First-principles data

B1 PbTe
functional: HSE06
K0: 42 GPa
measured: bulk modulus 39.8 GPa

CdI2-type CoBr2
functional: vdW-DF3-opt2, Reuss's bound, as under hydrostatic pressure
K0: 24 GPa
measured: bulk modulus 24.9 GPa

Ca2CuO3 [Immm, #71]
functional: HSE06+D3, Reuss's bound, as under hydrostatic pressure
K0: 127 GPa

CaSnO3 [Pnma, #62]
functional: PBEsol
K0: 156 GPa
measured: bulk modulus 166 GPa (powder, ultrasonic interferometry)

RbCaF3 [Pm-3m, #221]
functional: revPBE
K0: 41 GPa
measured: bulk modulus 50 GPa (295 K, high-pressure neutron powder diffraction)

antifluorite Mg2Sn
functional: HSE06+D3
K0: 51 GPa
measured: bulk modulus 41.66 GPa (298 K, adiabatic)

Ca4GdO(BO3)3 [Cm, #8]
functional: RPBE
K0: 86 GPa

ZnCr2O4 [Fd-3m, #227]
functional: PBE+D3
K0: 186 GPa
measured: bulk modulus 183.1 GPa (spinel)

LuNi2B2C [I4/mmm], on the r2SCAN structure
functional: RPA
K0: 190 GPa

LaPdBi [F-43m, #216]
functional: PBE+D3
K0: 78 GPa

Tb3Fe5O12 [Ia-3d]
functional: vdW-DF3-opt2
K0: 159 GPa

C-type Sc2O3
functional: HSE06
K0: 183 GPa
measured: bulk modulus 188 GPa (isothermal)